Computed values

orthorhombic Ni5Co3Al8 (Pmmm, orthorhombic) was studied in SevenNet-l3i5 (machine-learned potential), where its formation energy equals -0.67 eV/atom.
Within PBEsol, Nb2W5 (C2/m) is found to have a formation energy of -0.07 eV/atom.
Within PBEsol, Ba2TiPbO6 (Amm2) is found to have an electron effective mass of 0.56 m_e.
Within r2SCAN+rVV10, monoclinic WV3SeTe7 (Pm, monoclinic) is found to have a mean distance from the V site to its 8 nearest neighbours of 2.744 Å.
Within PET-OMat-S (machine-learned potential), rhombohedral Ta2WCo9 (R3m, rhombohedral) (+0.75% uniaxial deformation along [11-20]) is found to have an energy relative to the unstrained cell of 0.608 meV/atom and a uniaxial stress, positive in tension of 2.235 GPa.
rhombohedral ordered Ga0.5Al0.5As (R3m, rhombohedral) (biaxial ε∥ = -2.4%, (0001) plane) was studied in PBEsol, where its lattice constant a equals 3.915 Å, its lattice constant c equals 39.77 Å, its density equals 4.652 g/cm³, its mean distance to the nearest neighbour equals 2.420 Å, its shortest distance from Al to its first shell of neighbours equals 2.420 Å and its longest distance from Al to its first shell of neighbours equals 2.457 Å.
Within PBEsol, tetragonal CZGeSe (I-4, tetragonal) (biaxial ε∥ = -0.75%, (001) plane) is found to have an energy relative to the unstrained cell of 0.662 meV/atom and a mean in-plane stress, positive in tension of -0.616 GPa.
Within PBEsol, NbRh (Pmma) is found to have a volume of 15.4 Å³/atom. Experimentally, it has a volume of 15.25 Å³/atom (diffraction).